{"compound": "CuAl2-type Fe2B", "method": "DFT-PBE", "magnetization M [μB per atom]": 1.2, "lab value": "saturation moment per atom 1.27 μB (0 K, absolute saturation)"}
{"compound": "Ba2Cu3O4Cl2", "space_group": "I4/mmm", "method": "revPBE", "magnetization M [μB per atom]": 0.1}
{"compound": "marcasite-type CrSb2", "method": "DFT-r2SCAN", "remark": "in its own antiferromagnetic order", "magnetization M [μB per atom]": 0.0, "lab value": "CrSb2 (I4/mcm): saturation moment per atom 0.4 μB (saturation moment)"}
{"compound": "Co3Al2Si3O12 garnet", "method": "HSE06+D3", "remark": "D3 may have made this false; in its own antiferromagnetic order", "magnetization M [μB per atom]": 0.0}
{"compound": "B2 ZrCo", "space_group": "Pm-3m", "method": "RPBE", "magnetization M [μB per atom]": 0.5}
{"compound": "NbFeSb", "space_group": "F-43m", "method": "r²SCAN+D3", "magnetization M [μB per atom]": 0.0}
{"compound": "spinel CdCr2Se4", "space_group": "Fd-3m", "method": "r²SCAN0", "magnetization M [μB per atom]": 0.9, "lab value": "saturation moment per atom 0.8543 μB (magnetometry)"}
{"compound": "C14 ScFe2", "space_group": "P63/mmc", "method": "DFT-PBEsol", "magnetization M [μB per atom]": 0.8, "lab value": "net moment 0.967 μB/atom (at 4.2 K, by magnetometry)"}
{"compound": "NaOsO3", "space_group": "Pnma", "method": "vdW-DF2", "remark": "in its own antiferromagnetic order", "magnetization M [μB per atom]": 0.0}
{"compound": "Li2EuGeS4", "space_group": "I-42m", "method": "vdW-DF2", "magnetization M [μB per atom]": 0.9}
{"compound": "L21 Ni2MnGa", "method": "optB88-vdW", "magnetization M [μB per atom]": 1.0, "lab value": "saturation moment per atom 1.04 μB (L21, spontaneous magnetisation at 4.2 or 5 K)"}
{"compound": "MnGeAs2", "space_group": "I-42d", "method": "AM05", "remark": "in its own antiferromagnetic order", "magnetization M [μB per atom]": 0.0}
{"compound": "GdCd4O(BO3)3", "space_group": "Cm", "method": "DFT-PBEsol", "magnetization M [μB per atom]": 0.4}
{"compound": "C15 GdRh2", "method": "r²SCAN+D4", "magnetization M [μB per atom]": 2.3, "lab value": "saturation moment per atom 2.343 μB (magnetisation in fields up to 50 kOe)"}
{"compound": "YBCO (Ba2YCu3O7)", "method": "r²SCAN+D4", "remark": "in its own antiferromagnetic order", "magnetization M [μB per atom]": 0.0}
{"compound": "CoB", "space_group": "Pnma", "method": "B3LYP", "magnetization M [μB per atom]": 0.0}
{"compound": "Ce3Pd3Bi4", "space_group": "I-43d", "method": "DFT-PBEsol", "magnetization M [μB per atom]": 0.0}
{"compound": "CuFeS2", "space_group": "I-42d", "method": "DFT-PBE", "remark": "in its own antiferromagnetic order", "magnetization M [μB per atom]": 0.0}
{"compound": "H-phase Ti2AlC", "method": "optB86b-vdW", "magnetization M [μB per atom]": 0.0}
{"compound": "TiFe", "space_group": "Pm-3m", "method": "optB86b-vdW", "magnetization M [μB per atom]": 0.0}
{"compound": "BaEu2ZnO5", "space_group": "Pnma", "method": "PBE0", "remark": "in its own antiferromagnetic order", "magnetization M [μB per atom]": 0.0}
{"compound": "half-Heusler TiNiSb", "method": "revPBE", "magnetization M [μB per atom]": 0.0}
{"compound": "HgCr2Se4", "space_group": "Fd-3m", "method": "OFR2", "magnetization M [μB per atom]": 0.9, "lab value": "net moment 0.857 μB/atom (give or take 0.1, at 2 K, by magnetometry, on a single crystal)"}
{"compound": "Heusler Cu2MnIn", "method": "r²SCAN0", "magnetization M [μB per atom]": 1.2, "lab value": "saturation moment per atom 0.988 μB (Heusler, 0 K)"}
{"compound": "La4FeSb2Se10", "space_group": "Pbcm", "method": "revPBE", "remark": "in its own antiferromagnetic order", "magnetization M [μB per atom]": 0.0}
{"compound": "rutile IrO2", "method": "rVV10", "magnetization M [μB per atom]": 0.0}
{"compound": "inverse Heusler Fe2CoSi", "space_group": "F-43m", "method": "DFT-HSE06", "remark": "in its own antiferromagnetic order", "magnetization M [μB per atom]": 0.0, "lab value": "saturation moment per atom 1.248 μB (inverse Heusler Xa (Hg2CuTi type))"}
{"compound": "VCl3", "space_group": "R-3", "method": "optB88-vdW", "magnetization M [μB per atom]": 0.5}
{"compound": "tetragonal Mn2B", "method": "BLYP", "remark": "in its own antiferromagnetic order", "magnetization M [μB per atom]": 0.0}
{"compound": "linnaeite (Co3S4)", "method": "DFT-r2SCAN", "remark": "in its own antiferromagnetic order", "magnetization M [μB per atom]": 0.0}
{"compound": "sursassite (Mn2Al3Si3O11(OH)3)", "method": "DFT-r2SCAN", "remark": "in its own antiferromagnetic order", "magnetization M [μB per atom]": 0.0}
{"compound": "EuCdGeSe4", "space_group": "Ama2", "method": "vdW-DF-cx", "remark": "in its own antiferromagnetic order", "magnetization M [μB per atom]": 0.0}